Calculations on Ta6ZnAu (space group P4/mmm) with PET-OMAD-S (machine-learned potential) yield a lowest zone-centre optic mode frequency (negative when imaginary) of 29.81 cm^-1.
Calculations on rhombohedral ordered CdSe0.8Te0.2 (space group R3m, No. 160) (-0.5% biaxial strain in the (11-20) plane) with hybrid DFT (HSE06) yield a theoretical minimum vertical band gap of 0.896 eV, an elastic strain energy of 0.471 meV/atom and an average in-plane normal stress (+ tensile, − compressive) of -0.387 GPa. As measured, CdSe0.8Te0.2 (alloy, P63mc) has a band gap of 1.56 eV (film, optical absorption).
With DFT (r2SCAN), we obtain for tetragonal BeAg2PbS4 (space group I-42m, No. 121) a bulk modulus of 63 GPa.
With DFT (r2SCAN), we obtain for trigonal TaWNb2S8 (space group P3m1, No. 156) a D(E) averaged from about 0.4 eV below to about 0.4 eV above E_F of 0.501 states/eV per atom.